Simulation summary

PBEsol run on tetragonal HfZr4O10 (I4/m, no. 87) finished: volume = 10.8 Å³ per atom
vdW-DF2 run on rock salt hafnium monocarbide, (001) surface, film 4.6 angstroms in thickness (remark: doubtful) finished: density of states within about 0.2 eV of the Fermi level = 0.124 states/eV per atom
r2SCAN run on monoclinic Ni3In2Sb2 (C2/m, no. 12), (001) surface, film 14.9 angstroms in thickness finished: density of states within about 0.2 eV of the Fermi level = 0.367 states/eV per atom
MACE-MPA-0 (machine-learned potential) run on tetragonal Fe2As (diiron arsenide) (P4/nmm, no. 129), Mn(Fe) (12-fold site), 1 of 16 replaced finished: substitution energy = -0.16 eV
PBE0@PBE run on trigonal Ga2AlP2As (P3m1, no. 156) finished: computed widest gap near the Fermi level = 2.798 eV, computed gap between filled and empty levels = 2.798 eV
r2SCAN run on Cs2O (R-3m), (11-20) surface, 8.5 Å film finished: electron affinity = 1.05 eV [measured: Cs2O (R-3m): electron affinity = 0.6 eV (n-type)]
SevenNet-l3i5 (machine-learned potential) run on tetragonal MgNb2O6 (magnesium niobate) (P-421m, no. 113) finished: formation energy = -2.60 eV per atom [measured: MgNb2O6 (Pbcn): formation enthalpy = -2576 kJ/mol, or -2.966 eV/atom (powder, DSC heat of reaction of MgO with Nb2O5)]
PBE run on Nb3W5 (Im-3m) finished: density of states within about 0.4 eV of the Fermi level = 0.492 states/eV per atom, highest zone-centre vibration of the computed cell = 257.8 cm⁻¹
PET-OMAD-S (machine-learned potential) run on trigonal Si2CGe (P3m1, no. 156), neutral Si(Ge) (site 1 of 3), 36-atom simulation cell, with respect to the elemental phases finished: formation energy = -0.24 eV
LDA run on α-quartz silicon dioxide, Ga(Si), 1 of 9 replaced finished: net spin moment of the cell = 1 μB, largest spin moment on one atom = 0.103 μB
PBE0 run on ZrSn2S6 (P-3m1), Hf substituting for Zr, 1 in 4 finished: computed widest gap near the Fermi level = 2.402 eV, computed gap between filled and empty levels = 2.402 eV
SevenNet-0 (machine-learned potential) run on trigonal Zr2NbMn8Al (P3m1, no. 156) finished: bulk modulus = 170 GPa